First-principles data

Compound  Space group  System  Functional  Remark  Result  experiment
AlB2-type ScB₂  -  +3% shear strain between [11-20] and [0001]  PW91  -  density of states within about 0.2 eV of the Fermi level 0.313 states/eV per atom; mean Fermi velocity 5.909 10⁵ m/s; Drude plasma energy (mean over directions) 5.507 eV; resistivity times mean free path, ρλ (mean over directions) 10.05 10⁻¹⁶ Ω m²; energy relative to the unstrained cell 5.078 meV/atom; shear stress 5.425 GPa  -
trigonal WMoCSi  P3m1  -  r²SCAN  -  density of states within about 0.2 eV of the Fermi level 0.313 states/eV per atom; mean Fermi velocity 4.602 10⁵ m/s; Drude plasma energy (mean over directions) 3.926 eV; Drude plasma energy (in the basal plane) 3.389 eV; Drude plasma energy (along c) 4.824 eV; resistivity times mean free path, ρλ (mean over directions) 16.27 10⁻¹⁶ Ω m²  -
B2 PdCu  Pm3̄m  -  r²SCAN  doubtful  density of states within about 0.2 eV of the Fermi level 0.528 states/eV per atom  -
B2 MgRh  -  -  GGA-PBEsol  doubtful  density of states within about 0.2 eV of the Fermi level 0.631 states/eV per atom; mean Fermi velocity 5.821 10⁵ m/s  -
TaN  P-62m  at 3 GPa  GGA-PBEsol  -  density of states within about 0.2 eV of the Fermi level 0.094 states/eV per atom; Drude plasma energy (mean over directions) 3.288 eV; Drude plasma energy (in the basal plane) 3.287 eV; Drude plasma energy (along c) 3.289 eV; resistivity times mean free path, ρλ (mean over directions) 34.23 10⁻¹⁶ Ω m²; resistivity times mean free path, ρλ (in the basal plane) 33.21 10⁻¹⁶ Ω m²  -
rock-salt LaP  Fm-3m  at 2 GPa  BLYP  doubtful  density of states within about 0.2 eV of the Fermi level 0.064 states/eV per atom  -
rocksalt ZrN  Fm3̄m  -2% biaxial strain in the (001) plane  GGA-PBE  -  density of states within about 0.2 eV of the Fermi level 0.327 states/eV per atom; mean Fermi velocity 10.15 10⁵ m/s; Drude plasma energy (mean over directions) 8.947 eV; Drude plasma energy (in the basal plane) 9.042 eV; Drude plasma energy (along c) 8.753 eV; resistivity times mean free path, ρλ (mean over directions) 6.523 10⁻¹⁶ Ω m²  ZrN (Fm-3m): plasma energy = 7.35 eV (film, 295 K, Drude-Lorentz fit to published optical spectra), plasma energy = 8.07 eV (at room temperature, by spectroscopic ellipsometry, on an epitaxial film)
tetragonal ZrWN  P4/nmm  -  PW91  -  density of states within about 0.2 eV of the Fermi level 0.930 states/eV per atom  -